DFT results

scheelite LuNbO4 [I41/a] | PBEsol (remark: doubtful: two programs disagree under PBEsol) | formation energy: -3.24 eV atom⁻¹
orthorhombic ordered Ta0.6Nb0.4C [Immm, orthorhombic], +1.5% biaxial strain in the (010) plane | PET-OMat-S (machine-learned potential) | volume per atom: 11.6 A^3/atom
trigonal Hg5MgS3Se3 [P3m1, trigonal] | PET-OMat-S (machine-learned potential) | volume per atom: 28.2 A^3/atom
monoclinic Co7NiGe4 [C2/m, monoclinic] | optB88-vdW | net spin moment: 0.18 μB/atom
trigonal Pb5ZnSe3Te3 [P3m1, trigonal] | PBEsol (remark: doubtful: the gap is so narrow that the bands may be inverted) | average electron effective mass: 0.16 m0
monoclinic GePtS3Se [Pm, monoclinic] | rev-vdW-DF2 | bulk modulus B_0: 43 GPa
trigonal Zr3Pt2NiGe3 [P3m1, trigonal], -1% biaxial strain in the (11-20) plane | HSE06 | calculated E_g (direct): 1.789 eV | hole eff. mass (directional harmonic avg.): 0.429 m0 | elastic strain energy: 3.373 meV atom⁻¹ | avg. in-plane stress (+ = tension): -2.965 GPa
tetragonal Ni3In4Sn [P4mm, tetragonal] | TPSS (remark: doubtful: it includes the strain energy of another functional's geometry) | formation energy: -0.09 eV atom⁻¹
trigonal NbCr3Al2C2 [P3m1, trigonal] | SevenNet-l3i5 (machine-learned potential) | lowest zone-center optical phonon frequency (negative if imaginary): 66.10 cm⁻¹
CI4 [I-42m], +0.8% uniaxial strain along [110] | HSE06+D3 | lattice parameter a: 6.482 Å | cell parameter along the c axis: 9.742 Å | density: 4.217 g cm⁻³ | ⟨d_NN⟩: 2.151 Å | shortest I nearest-neighbour distance: 2.151 Å | maximum first-shell bond length around iodine: 2.151 Å; vs experimental value: unstrained CI4 (I-42m): a = 6.409, c = 9.558 Å; unstrained CI4 (phase not stated): density = 4.34 g/cm³
eriochalcite (H4CuO2Cl2) | TASK | largest atomic spin magnetic moment: 0.669 μB
cubic Ti3HfO [Pm-3m, cubic] | TM | volume per atom: 15.0 A^3/atom